At the HSE06@PBE level, Nb1 O10 Ta3 [#25] shows a calculated Eg^dir of 4.317 eV.
At the GGA-PBEsol level, half-Heusler CoMnSb [#216] shows an incompressibility of 140 GPa.
According to GGA-PBEsol, C6 Nb2 Si3 Ta1 [#156] has a density of 5.977 g/cm³, a mean nearest-neighbour distance of 1.958 Å, a cell length a of 3.207 Å, a unit-cell edge length c of 16.32 Å and an average distance from the Nb site to its 4 nearest neighbors of 2.056 Å.
At the PBE+D3 level, CdSeO₄ (cadmium selenate) [#63] shows an average electron effective mass of 0.35 m₀.
At the r²SCAN level, Ge1 N2 Sn1 [#166] (at a pressure of 7.5 GPa) shows a volume per atom of 12 Å3/atom.
At the rev-vdW-DF2 level, β-tin monosulfide [#63] shows a volume per atom of 24 Å3/atom. Experiment gives SnS (Pnma) a volume of 24.31 Å³/atom (diffraction).
According to PET-OMat-S (machine-learned potential), Nb1 Pt2 Ta3 [#26] has a volume per atom of 18 Å3/atom.
According to HSE06@PBE, a sheet of MgI2 (-0.8% uniaxial strain in its plane, at right angles to a shortest lattice vector) has a calculated band-gap energy of 4.5 eV.
According to GGA-PBE, Mg2 O5 Zn3 [#8] (uniaxial strain ε = +1.5% along [100]) has an average electron effective mass of 0.25 m₀.
At the r²SCAN level, Al4 C4 Th1 [#87] shows a Hill shear modulus of 113.4 GPa, an isotropic Young's modulus in the Voigt–Reuss–Hill (VRH) scheme of 279.0 GPa, a stiffness matrix element C11 of 331.0 GPa, a stiffness matrix element C12 of 92.27 GPa and a stiffness matrix element C13 of 77.10 GPa.
According to PBEsol0, NaMgF₃ (sodium magnesium fluoride) [#62] ((001) plane strained biaxially by +1.5%) has a calculated Eg^dir of 9.877 eV.
According to PET-OMat-S (machine-learned potential), Hf1 Hg6 Mg1 [#187] has a volume per atom of 22 Å3/atom.
According to GGA-PBEsol, CuAu-ordered GaAlAs2 [P-4m2] (remark: without LO-TO splitting) has a highest Γ-point phonon frequency of 367 cm-1.
According to optB88-vdW, La1 Na1 O6 Ru2 [#123] has a net magnetization of 0.1 μB/atom.
At the MACE-MPA-0 (machine-learned potential) level, orthorhombic tridymite (silica) [#20] shows a volume per atom of 16 Å3/atom. As measured, it has a volume of 15.08 Å³/atom (diffraction).
At the RPBE level, Bi1 S2 Si2 V1 [#99] shows a N(E) within ~0.2 eV of EF of 0.433 states/eV per atom, a spin polarization around the Fermi energy of 50.82 % and a maximum local spin moment of 1.133 μ_B.
At the GGA-PBE level, Ga3AsSb2 [Imm2] (remark: without LO-TO splitting) shows a highest Γ-point phonon frequency of 239 cm-1.
According to MACE-MPA-0 (machine-learned potential), Bi1 Cd2 O6 Ta1 [#148] ((0001) plane strained biaxially by -2%) has a volume per atom of 14 Å3/atom.
At the MACE-MPA-0 (machine-learned potential) level, a sheet of ZnAl2Se4 (on the lattice of ZnAl2S4) (remark: without LO-TO splitting) shows a highest Γ-point phonon frequency of 454 cm-1.
At the DFT-LDA level, Ga1 In1 N4 Y2 [#8] shows a volume per atom of 13 Å3/atom.
At the GGA-PBEsol level, W3Mo2C5 [Cm] (-0.75% biaxial strain in the (100) plane) shows a cell length a of 7.577 Å, a b lattice parameter of 2.878 Å, a unit-cell edge length c of 9.766 Å, a density of 13.14 g/cm³, a mean nearest-neighbour distance of 2.171 Å and a minimum first-shell distance around Mo of 2.173 Å.
According to GGA-PBE, TaNbC2 [Cm] (+0.5% uniaxial strain along [001]) has a N(E) within ~0.4 eV of EF of 0.332 states/eV per atom.
At the r²SCAN level, Cr4S3Se3 [R3] (-0.8% uniaxial strain along [0001]) shows a calculated band-gap energy of 0.4 eV.
According to GGA-PBE, VO₂ (vanadium dioxide) [#225] has an incompressibility of 259 GPa. In the lab, VO2 (monoclinic M1, P21/c) shows a bulk modulus of 213 GPa (300 K, high-pressure powder XRD).